Computed values

We ran HSE06 on triclinic LiZnI7 (space group P1) and found that its calculated smallest direct gap is 2.24 eV.

When TcBe3 (space group P63/mmc) is calculated with r²SCAN, the atomic volume is 10 Å^3/atom.

When Li3Cu2SbO6 (space group C2/c) is calculated with r²SCAN, the atomic volume is 10 Å^3/atom.

We ran r2SCAN+rVV10 on UMoO6 (space group R3) and found that its calculated smallest direct gap is 1.92 eV.

When tetragonal LaRh2Ge7 (space group P4mm) is calculated with r²SCAN, the atomic volume is 20 Å^3/atom.

We ran r²SCAN on cubic NaTl2Bi (space group Fm-3m) and found that its atomic volume is 30 Å^3/atom.

When rhombohedral TlYTe2 (space group R3m) is calculated with HSE06, the calculated smallest direct gap is 2.24 eV.

We ran r²SCAN on ScThN2 (space group R-3m) and found that its magnetic moment is 0.0 μB per atom.

When monoclinic Cd(NO3)Br (space group Pc) is calculated with r2SCAN+rVV10, the calculated energy band gap is 3.6 eV.

We ran r²SCAN on cubic LiTlGe (space group F-43m) and found that its formation energy per atom is -0.1 eV atom⁻¹.

We ran r2SCAN, of the electrons alone, at long wavelengths on monoclinic PbSi2O6 (space group C2) and found that its refr. index is 1.779 and its birefringence δ is 0.091.

When AgLaTe2 (space group P-421m) is calculated with HSE06, the calculated energy band gap is 1.7 eV.

We ran r2SCAN+rVV10 on orthorhombic Na3VOS3 (space group Cmc21) and found that its density is 2.34 g/cc, its energy relative to competing phases is -24 meV per atom and its cohesive energy per atom is 4.12 eV atom⁻¹.

When Li2CaNH (space group P3m1) (gap: G0W0) is calculated with the Bethe-Salpeter equation (on r2SCAN's bands), the BSE binding energy of the lowest singlet exciton is 0.480 eV, the energy of the first bright exciton relative to the lowest singlet is 0.000 meV, the total oscillator strength f_tot of the first bright exciton is 0.95 per nm³, the f_osc (first bright exciton, optimal polarization) is 1.4 per nm³ and the singlet–triplet energy gap ΔEST is 32.0 meV.

We ran r²SCAN on monoclinic B3As2PO12 (space group C2) and found that its density is 3.70 g/cc, its energy relative to competing phases is 31 meV per atom and its cohesive energy per atom is 5.44 eV atom⁻¹.

We ran r²SCAN on Ca2PdTiO6 (space group P21/m) and found that its formation energy per atom is -2.6 eV atom⁻¹.

When tetragonal Zn2SbI (space group I-42d) is calculated with DD-r2SCANH with spin-orbit coupling, the energy by which the lowest direct gap exceeds the band gap with the DD-r2SCANH functional is 0.00 eV.

We ran optB88-vdW on orthorhombic ThTe3 (space group Cmcm) and found that its density is 7.84 g/cc and its DOS(EF) is 0.33 per eV per atom. In the lab, ThTe3 (ZrSe3 type, monoclinic, P21/m) shows a density of 7.44 g/cm³ (X-ray density, X-ray diffraction).

We ran r2SCAN+rVV10 on monoclinic ZnGa2Se4 (space group P21/m) and found that its formation energy per atom is -0.7 eV atom⁻¹.

When orthorhombic K4ZrTe3Se (space group Pnma) is calculated with r²SCAN, the magnetic moment is 0.0 μB per atom.

When Na3BiO4 (space group P2/c) is calculated with G0W0 with spin-orbit coupling, the calculated energy band gap is 3.3 eV. When it is measured, the band gap is 2.61 eV (monoclinic, powder).

We ran r²SCAN on rhombohedral HfH (space group R3m) and found that its density is 12.20 g/cc, its energy relative to competing phases is 56 meV per atom, its cohesive energy per atom is 4.74 eV atom⁻¹ and its DOS(EF) is 0.27 per eV per atom.

We ran r2SCAN+rVV10 on monoclinic Hg2NbCl7 (space group Cm) and found that its atomic volume is 27 Å^3/atom.

We ran r²SCAN on TcSiP (space group Cmc21) and found that its calculated smallest direct gap is 1.07 eV.

We ran r2SCAN, from the optical spectrum on monoclinic Li2Sc3O5 (space group C2/m) and found that its free-carrier plasma frequency ωp is 3.17 eV.

We ran an optimally tuned hybrid (PBE-based, with a spin-orbit correction) on tetragonal PbO (space group P4/nmm) and found that its calculated lowest direct band gap minus fundamental band gap from the optimally tuned hybrid is 0.60 eV.

We ran r²SCAN on monoclinic LaCuTeSe (space group P21/m) and found that its density is 6.22 g/cc and its cohesive energy per atom is 4.50 eV atom⁻¹.

We ran r2SCAN+rVV10 on Na2YbCdSb2 (space group Pmc21) and found that its atomic volume is 27 Å^3/atom.

When rhombohedral BiSbSeS2 (space group R3m) is calculated with r2SCAN+rVV10 (remark: without LO-TO splitting), the highest-frequency Γ mode without LO–TO splitting is 269 cm-1.

When tetragonal In7Ga3Sn (space group I4mm) is calculated with r²SCAN, the magnetic moment is 0.0 μB per atom.

We ran r2SCAN+rVV10, harmonic on tetragonal Na3In4Te8 (space group P422) (element: Na, at: M) and found that its lowest optical phonon frequency ω_opt(Γ) in r2SCAN (< 0 if imaginary) is 33 cm-1, its highest zone-centre mode frequency from r²SCAN, neglecting LO–TO splitting is 193 cm-1, its min. cell-doubling phonon freq. (r2SCAN, imaginary as negative) is 11 cm-1, its largest-magnitude imaginary frequency in the r2SCAN phonon spectrum (shown as negative, 0 if none) is 0 cm-1, its ω_max (r2SCAN) is 193 cm-1 and its phonon DOS centroid (r2SCAN) is 94 cm-1.

When orthorhombic HfO(ClO2)2 (space group C2221) is calculated with r²SCAN, the magnetic moment is 0.0 μB per atom.